DFT (PBEsol) predicts that rutile SnO2 (space group P42/mnm) (+1.5% biaxial strain in the (100) plane) has an energy relative to the unstrained structure of 4.167 meV atom⁻¹ and an average of the two in-plane principal stresses (tension taken as positive) of 3.779 GPa.
LAK predicts that nickel monosilicide (NiSi) (space group No. 129) has a volume of 11.6 Å3/atom. In experiments on NiSi (Pnma), the volume is 12.10 Å³/atom (diffraction).
EAM (force field) gives Ni3Pd (space group Pm-3m) (on the lattice of Ni3Fe) a lowest q = 0 optical phonon frequency ν$_{opt}$ (minus sign if imaginary) of 187.7 cm-1.
GFN1-xTB (tight binding) gives AlB4N3P2 (space group R3m) a volume of 9.5 Å3/atom.
HISS predicts that NaMoAl2F6 (space group Fm-3m) (remark: doubtful) has a hole effective mass m$_h$* harmonically averaged over directions of 7.739 mₑ.
HSE06+BSE gives hafnium(IV) oxide (HfO$_2$) (space group No. 137) (+2% uniaxial strain parallel to [110]) a real part of the complex refractive index at 589 nm with excitonic effects of 2.251. Experimentally, unstrained HfO2 (phase not stated) has a refractive index of 1.95 (infrared).
r2SCAN meta-GGA gives ZnHg$_2$SSe$_2$ (space group No. 44) (keeping the Cd$_2$ZnSSe$_2$ lattice) (remark: without LO-TO splitting) a maximum zone-center phonon frequency (no LO-TO splitting) of 265 cm-1.
PET-OMat-S (machine-learned potential) predicts that Ga$_3$PAs$_2$ (space group No. 36) has a ΔE$_f$ of -0.35 eV atom⁻¹.
PBE0+SOC predicts that Al$_3$B$_2$As$_5$ (space group No. 160) (keeping the Al$_3$B$_2$P$_5$ lattice) has a calculated E$_g$^dir of 2.307 eV.
HSE06 hybrid DFT predicts that Ba2IrZnO6 (space group Fm-3m) (+2% biaxial strain in the (001) plane, other dimensions held) (remark: not the ground state) has a largest on-site spin moment of 1.419 μ_B, an energy relative to the unstrained structure of 9.068 meV atom⁻¹ and an average of the two in-plane principal stresses (tension taken as positive) of 5.156 GPa.
r2SCAN meta-GGA predicts that scheelite-type BaMoO4 (space group I41/a) has a static dielectric constant ε$_0$ of 9.4. Experimentally, it has a static permittivity of 9.3 (ceramic, microwave frequency).
DFT (PBEsol) predicts that Mg$_2$Cd$_3$STe$_4$ (space group No. 44) has a calculated E$_g$^dir of 1.121 eV.
rVV10 predicts that BiLuO$_2$I$_2$ (space group No. 99) has a bulk modulus B of 38 GPa.
HSE06 hybrid DFT gives ordered Si$_{0.5}$Ge$_{0.1}$Sn$_{0.4}$ (space group No. 119) (under 8 GPa pressure) a lowest q = 0 optical phonon frequency ν$_{opt}$ (minus sign if imaginary) of 53.58 cm-1.
PET-OMAD-S (machine-learned potential) predicts that In$_5$CuY (space group No. 123) (remark: without LO-TO splitting) has a maximum zone-center phonon frequency (no LO-TO splitting) of 173 cm-1.
rVV10 gives H2HgF4 (space group C2/m) (at 3 GPa) (remark: doubtful: two programs disagree under rVV10) a calculated E$_g$^dir of 2.556 eV.
PBEsol+DMFT gives Mn$_2$SnS$_6$ (space group No. 164) (keeping the TiMn$_2$S$_6$ lattice) a highest long-lived on-site d-electron moment in the paramagnetic (PM) phase of 3.156 μ_B and a largest instantaneous d-shell magnetic moment of 3.391 μ_B.
LDA (VWN) gives Pt$_2$MnMg (space group No. 47) (under 1.5 GPa pressure) a total magnetic moment per atom of 0.00 μ_B/atom.
PET-MAD-S 1.6 (machine-learned potential) predicts that Nb$_7$Ta$_2$ (space group No. 12) (under biaxial strain of +2% in the (100) plane, other dimensions fixed) has a lowest q = 0 optical phonon frequency ν$_{opt}$ (minus sign if imaginary) of 72.49 cm-1.
PET-OMat-S (machine-learned potential) gives La2Ni2Sn (space group Immm) a volume of 22.5 Å3/atom.
PET-OMAD-S (machine-learned potential) gives InWTiC (space group No. 187) a lowest q = 0 optical phonon frequency ν$_{opt}$ (minus sign if imaginary) of 58.89 cm-1.
DFT-LDA gives At$_2$Br (space group No. 5) (remark: without LO-TO splitting) a maximum zone-center phonon frequency (no LO-TO splitting) of 156 cm-1.
BEEF-vdW gives ordered Pd$_4$Sn$_{0.5}$Ge$_{0.5}$ (space group No. 12) an average DOS within approximately ±0.2 eV of the Fermi level of 0.442 states/eV per atom.
AM05 predicts that beta-zirconium monosilicide (space group No. 63) has an average DOS within approximately ±0.2 eV of the Fermi level of 0.275 states/eV per atom.
PET-OMat-S (machine-learned potential) predicts that CaAg$_4$As$_2$ (space group No. 166) has a C$_{44}$ of 16.45 GPa, a ν (Hill average) of 0.370, a longitudinal acoustic velocity (polycrystalline average) of 3.475 km/s, a polycrystalline shear wave velocity of 1.576 km/s and a Debye temperature from elastic wave velocities of 194.2 K.
vdW-DF-cx gives Ta$_2$YLuO$_8$ (space group No. 3) a calculated electronic band gap of 3.98 eV.
DFT (PBEsol) gives CrTa$_3$ (space group No. 123) ((100) biaxial strain, ε = -2%) a volume of 15.8 Å3/atom.
r2SCAN meta-GGA gives Cd3In2GaBi3S3 (space group Cm) an average nearest-neighbor distance at the 4-coordinate Bi site of 2.806 angstrom.
PBEsol+D3(BJ) predicts that PbAl$_4$ (space group No. 87) has a volume of 19.0 Å3/atom.
HSE06 hybrid DFT gives IrLiTe$_2$ (space group No. 166) a bulk modulus B of 48 GPa.
DFT (PBEsol) predicts that Sn$_2$LaSb (space group No. 123) has a volume of 26.7 Å3/atom.
rVV10 gives Pt$_2$Sn$_2$S$_3$Se$_5$ (space group No. 6) a volume of 23.6 Å3/atom.